DFT results

We ran r²SCAN on monoclinic Cd2Ge2PAs3 (C2, no. 5) and found that its calculated band gap is 0.3 eV.
When trigonal In3AlNAs3 (P3m1, no. 156) is calculated with MS-B86bl, the formation energy from the elements is 0.0 eV/atom.
When trigonal TaPtSSe3 (P3m1, no. 156) is calculated with r²SCAN+D3(BJ), the DOS within ~0.2 eV of E_F is 0.362 states/eV per atom, the G_H is 24.91 GPa, the isotropic Young's modulus in the Voigt–Reuss–Hill (VRH) scheme is 62.52 GPa, the second-order elastic constant C11 is 142.6 GPa, the second-order elastic constant C12 is 43.87 GPa and the second-order elastic constant C13 is 17.92 GPa.
When cubic Ta3VC4 (Pm-3m, no. 221) (+1.6% uniaxial strain along [001]) is calculated with r²SCAN, the mass density is 12.31 g cm⁻³, the mean nearest-neighbor separation is 2.198 Å, the shortest bond length from V to its first coordination sphere is 2.198 Å, the longest V bond length in the first coordination shell is 2.240 Å and the strain averaged over the two transverse directions is -0.332 %.
We ran r²SCAN+D3(BJ) on crystalline borazine (BNH2) (at 0.5 GPa) and found that its V/N is 9 Å^3/atom. In the lab, BNH2 (P43212) at ambient pressure shows a volume of 10.14 Å³/atom (diffraction).
When triclinic GaAlSTeSe (P1, no. 1) (P1 order with 36% unlike pairs) is calculated with PET-OMAD-S (machine-learned potential), the formation energy from the elements is -0.6 eV/atom.
We ran GLLB-SC on trigonal Mg2Cd2SSe3 (P3m1, no. 156) and found that its electron band mass is 0.20 m_e.
When monoclinic Pb3HgSSe3 (Pm, no. 6) is calculated with PBEsol, the median optical transition energy is 2.954 eV.
We ran PBEsol on tetragonal Sr2Pd3ZnGa4 (P-4m2, no. 115) and found that its K_0 is 83 GPa.
When tetragonal LaAg2O4 (I41/a, no. 88) is calculated with SevenNet-l3i5 (machine-learned potential), the V/N is 14 Å^3/atom.
We ran PET-MAD-S 1.6 (machine-learned potential) on tetragonal Nb5Ge3 (I4/mcm, no. 140) (+1% biaxial strain in the (100) plane) and found that its strain energy is 3.681 meV/atom and its direction-averaged in-plane stress σ_ip (positive for tension) is 3.491 GPa.
We ran MN12-SX on ZrPt4S7Se3 (P3m1) and found that its calculated lowest direct band-gap energy E_dir is 1.351 eV.
When V2CO (P63/mmc) (+2.4% shear strain between [0001] and [1-100]) is calculated with WC, the calculated band gap is 0.0 eV.
When tetragonal BaYFe2O5 (P4/mmm, no. 123) is calculated with OFR2 (remark: not the ground state), the DOS within ~0.2 eV of E_F is 0.429 states/eV per atom, the spin polarization near E_F is -70.40 % and the maximum spin magnetic moment on a single atom is 3.496 μB.
We ran r²SCAN-L on GaAl2B2Sb5 (R3m) and found that its V/N is 25 Å^3/atom.
We ran PBEsol on trigonal SbAlAs2 (P3m1, no. 156) and found that its wavenumber of the lowest-lying optical phonon at the Brillouin zone centre (negative if imaginary) is 27.14 cm⁻¹.
When tetragonal Nb7Mn (I4/mmm, no. 139) is calculated with PET-OMat-S (machine-learned potential), the K_0 is 178 GPa.
When rhombohedral CaBi2TiO6 (R3, no. 146) (at 16 GPa) is calculated with HSE06, the electron band mass is 0.94 m_e.
When hexagonal Na3Ca3Sb2Bi (P-62m, no. 189) is calculated with PET-OMat-S (machine-learned potential), the formation energy from the elements is -0.7 eV/atom.
When rhombohedral Zn2V3MnO8 (R-3m, no. 166) (+0.75% biaxial strain in the (0001) plane) is calculated with PBEsol, the magnetization M is 0.7 μ_B/atom.
When Cd7BeS6Se2 (P3m1) (+2% biaxial strain in the (11-20) plane, other dimensions held) is calculated with r²SCAN, the harmonic average of the effective mass of holes over crystal directions is 0.484 m_e and the direction-averaged in-plane stress σ_ip (positive for tension) is 2.540 GPa.
When LiAg2TlSe2 (P-3m1) is calculated with PBEsol, the mass density is 7.412 g cm⁻³, the mean nearest-neighbor separation is 2.773 Å, the lattice constant a is 4.462 Å, the c-axis length is 7.602 Å and the Li-site bond length averaged over the 12 nearest neighbours is 2.978 Å.
We ran PBEsol on Y2TeS (P63/mmc) and found that its second-order elastic constant C33 is 140.5 GPa, its second-order elastic constant C44 is 74.68 GPa, its Voigt-Reuss-Hill Poisson ratio ν_VRH is 0.262, its longitudinal wave speed c_L in a polycrystal is 5.019 km/s, its transverse wave speed c_T in a polycrystalline solid is 2.850 km/s and its Debye temperature derived from elastic moduli is 327.5 K.
We ran PBEsol on tetragonal Zr3Au2 (I4/mmm, no. 139) and found that its wavenumber of the lowest-lying optical phonon at the Brillouin zone centre (negative if imaginary) is 85.13 cm⁻¹.